Simulation summary

| formula | symmetry | case | theory | remark | result | lab value |
|---|---|---|---|---|---|---|
| Au2SiSe3 | Cc | - | M05 | - | computed minimum direct band gap 2.997 eV | - |
| RbCl3 (rubidium chloride) | R-3m | - | evGW@r2SCAN | - | computed minimum direct band gap 7.503 eV | - |
| BGaInN4Sc | Pm | - | GGA-PBEsol | - | computed minimum direct band gap 1.329 eV | - |
| CaSnF6 (calcium tin fluoride) | Fm-3m | - | r²SCAN | - | computed minimum direct band gap 6.588 eV | - |
| Ge3O8Sn | C2/m | - | GGA-PBEsol | - | computed minimum direct band gap 1.206 eV | - |
| MoS4Te2W2 | P3m1 | - | HSE06+D3(BJ) | - | computed minimum direct band gap 0.778 eV | - |
| As3K3MgO12Zn2 | C2 | - | PBEsol0 | - | computed minimum direct band gap 5.912 eV | - |
| GeHg2Te4 | I-4 | - | DFT-LDA | doubtful: the gap is so narrow that the bands may be crossed or inverted | computed minimum direct band gap 0.073 eV | band gap 0.4 eV (polycrystal, Goldsmid-Sharp estimate from the measured Seebeck maximum) |
| C20H10N4O2 | P-1 | - | TPSSh | - | computed minimum direct band gap 1.769 eV | - |
| Mg2Se2Sn3Te3 | Immm | +1.5% biaxial strain in the (001) plane, other dimensions held | DFT-LDA | - | computed minimum direct band gap 0.562 eV | - |
| Au2HgSSe3Sn | Cm | - | HSE | - | computed minimum direct band gap 0.236 eV | - |
| MgSeSnTe | P63mc | - | HLE17 | - | computed minimum direct band gap 1.822 eV | - |
| Li4CuBr5 (lithium copper bromide) | R3m | - | HSE | - | computed minimum direct band gap 3.373 eV | - |
| CdSbO2F | P21/m | +2% uniaxial strain along [010] | HSEsol | - | computed minimum direct band gap 3.114 eV | - |
| C12H16Cl4N2O6Pt | P-1 | - | HSE06+D3(BJ) | - | computed minimum direct band gap 2.627 eV | - |
| C6H6Se4 | P21 | at 1.5 GPa | HSE06+D3 | - | computed minimum direct band gap 1.594 eV | - |
| BeCd3S2Te2 | R3m | - | HSE | - | computed minimum direct band gap 1.005 eV | - |
| NiAs-type baria | - | at 8 GPa | GLLB-SC | - | computed minimum direct band gap 5.083 eV | BaO (NaCl type, Fm-3m) at ambient pressure: smallest direct gap 3.98 eV (single crystal, 2 K, direct gap at X point) |
| bismuth selenide iodide (BiSeI) | P21/m | +0.5% biaxial strain in the (100) plane | DFT-LDA | - | computed minimum direct band gap 1.425 eV | BiSeI (Pnma): smallest direct gap 1.39 eV (film, room-temperature photoluminescence peak) |
| CsInBiH (cesium indium bismuth hydride) | P3m1 | -1% biaxial strain in the (0001) plane | HSE | doubtful | computed minimum direct band gap 0.562 eV | - |
| C5H6O2 | P21/c | at 4.5 GPa | B1WC | - | computed minimum direct band gap 3.746 eV | - |
| MgCuCl3 (magnesium copper chloride) | R-3 | - | r²SCAN | doubtful: it relaxed to a cell whose proportions differ from the given one's by over 8% | computed minimum direct band gap 3.165 eV | - |
| magnesium dicarbide (MgC2) | P42/mnm | - | GGA-PBEsol | - | computed minimum direct band gap 2.738 eV | - |
| SrSc2S4 (strontium scandium sulfide) | I422 | - | DD-r2SCANH | - | computed minimum direct band gap 3.365 eV | - |
| Al6BN8Y | P3m1 | - | HSE | - | computed minimum direct band gap 3.800 eV; hole effective mass (harmonic mean over directions) 1.163 m_0 | - |
| CdCuGaHgSe4 | I-4 | - | B1WC | - | computed minimum direct band gap 0.741 eV | - |
| C10H8ClNO2S | P-1 | - | rVV10 | - | computed minimum direct band gap 3.795 eV | - |
| ZnAl4As4Te | R3m | - | HSE | - | computed minimum direct band gap 2.160 eV; G_VRH 39.36 GPa; VRH Young's modulus 99.30 GPa; elastic constant C11 129.7 GPa; elastic constant C12 42.95 GPa; elastic constant C13 35.32 GPa | - |
| C10H4N2S2 | P21/c | +3% biaxial strain in the (010) plane, other dimensions held | DD-r2SCANH | - | computed minimum direct band gap 3.971 eV | - |
| barium metastannate (BaSnO3) | R-3 | at 15 GPa | HSE | - | computed minimum direct band gap 5.312 eV | BaSnO3 (cubic perovskite, Pm-3m) at ambient pressure: smallest direct gap 3.1 eV (single crystal, optical transmission) |
| corundum-type Mg4O9Ta2 | P-3c1 | +1.5% biaxial strain in the (0001) plane, other dimensions held | HSE | - | computed minimum direct band gap 5.846 eV; energy relative to the unstrained structure 5.899 meV/atom; mean in-plane stress σ∥ (positive = tensile) 5.928 GPa | - |
| Hg2S3Sn2Te | R3m | on the lattice of Pb2Hg2S3Te | HSE | - | computed minimum direct band gap 0.968 eV | - |